Computed values

[DFT-r2SCAN] monoclinic Rb2PbThF8 (space group Pm, no. 6): volume = 17.3 Å³ per atom
[DFT-PBE] tetragonal Ti6BiSb (space group P-4m2, no. 115): states at Fermi level = 1.92 per eV per atom
[r2SCAN+U] monoclinic KMoF4 (space group P21/c, no. 14) (remark: the magnetic order is undecided): net moment = 0.50 μB per atom
[r2SCAN+U] trigonal Ni5F12 (space group P312, no. 149): calculated band gap = 1.36 eV
[DFT-PBE] orthorhombic Cs2PdSb2 (space group Cmcm, no. 63): density = 4.97 g/cm³, energy above competing phases = -58 meV/atom, cohesive energy = 2.62 eV/atom
[r2SCAN with independent particles and HSE06's gap] monoclinic LuMoO4(OH) (space group P21/c, no. 14), gap: HSE06, wavelength: 589, thickness: 500: spread of the onset of absorption between polarisations = 0.16 eV, absorption coefficient at 589 nm = 0.00 per μm, electronic permittivity by independent particles = 4.16, Abbe number = 29.7
[DFT-HSE06] orthorhombic CaSm2BeO5 (space group Pnma, no. 62): energy of formation = -3.23 eV per atom
[DFT-r2SCAN] rhombohedral CaHgO2 (space group R-3m, no. 166): volume = 17.2 Å³ per atom
[DFT-HSE06] rhombohedral Hf3GeO7 (space group R3m, no. 160): net moment = 0.00 μB per atom
[DFT-PBE] monoclinic Sr3OsO6 (space group P21/c, no. 14): largest atomic moment = 0.84 μB, magnetisation = 0.00 T, size of the spin polarisation at Fermi level = 0.0 %, lead of parallel spins over the best other order = -4 meV per magnetic atom [measured: Sr3OsO6 (cubic B-site-ordered double perovskite, Fm-3m): saturation moment per atom = 0.077 μB (film, 1.9 K, SQUID-VSM magnetometry)]
[a learned potential, quasi-harmonic to first order, on a structure that the potential relaxed and DFT didn't] Cs5I4Br (space group R-3m): mean linear thermal expansion at 300 K by a learned potential = 43.9 10⁻⁶/K, mean Grüneisen parameter at 300 K by a learned potential = 2.09, thermal pressure coefficient at 300 K by a learned potential = 1.94 MPa/K, thermal expansion along a at 300 K by a learned potential = 44.3 10⁻⁶/K, thermal expansion along b at 300 K by a learned potential = 44.3 10⁻⁶/K, thermal expansion along c at 300 K by a learned potential = 43.1 10⁻⁶/K
[DFT-r2SCAN] orthorhombic Mn6PtAu2 (space group Fmmm, no. 69): energy of formation = -0.41 eV per atom
[DFT-r2SCAN] Ac2MgSiO6 (space group Fm-3m): net moment = 0.00 μB per atom
[DFT-r2SCAN] tetragonal UPd2Sn (space group I4/mmm, no. 139): largest atomic moment = 2.31 μB, magnetisation = 0.00 T, size of the spin polarisation at Fermi level = 0.0 %, lead of parallel spins over the best other order = -80 meV per magnetic atom
[DFT-r2SCAN] tetragonal Li2MoSn6 (space group I4/m, no. 87): energy of formation = -0.03 eV per atom
[DFT-r2SCAN] tetragonal BaRu2Sb2 (space group I4/mmm, no. 139): density = 7.86 g/cm³, cohesive energy = 4.47 eV/atom, states at Fermi level = 0.32 per eV per atom
[r2SCAN+U+rVV10] Mn2FeO3F (space group Ima2): energy of formation = -2.06 eV per atom
[DFT-PBE] NdOCl (space group P4/nmm): energy of formation = -3.03 eV per atom [measured: formation enthalpy = -1010 kJ/mol, or -3.489 eV/atom (powder, 298 K, oxide melt drop solution calorimetry)]
[DFT-r2SCAN] monoclinic V2As3 (space group C2/m, no. 12): volume = 17.9 Å³ per atom
[DFT-PBE] cubic NiZnGe (space group F-43m, no. 216), compare: mixture: volume in PBE = 15.17 Å³ per atom, formation energy in PBE = -0.172 eV per atom
[DFT-HSE06] rhombohedral CaW2O7 (space group R-3m, no. 166): volume = 25.1 Å³ per atom
[DFT-r2SCAN] rhombohedral LuFe2O4 (space group R-3m, no. 166): net moment = 0.00 μB per atom [measured: saturation moment per atom = 0.4143 μB (charge-ordered layered rhombohedral-derived, magnetisation)]
[DFT-r2SCAN] tetragonal PaRu2Os2B4 (space group P42, no. 77): energy of formation = -0.46 eV per atom
[DFT-PBE] tetragonal LaPdAuIn2 (space group P4/nmm, no. 129): energy of formation = -0.61 eV per atom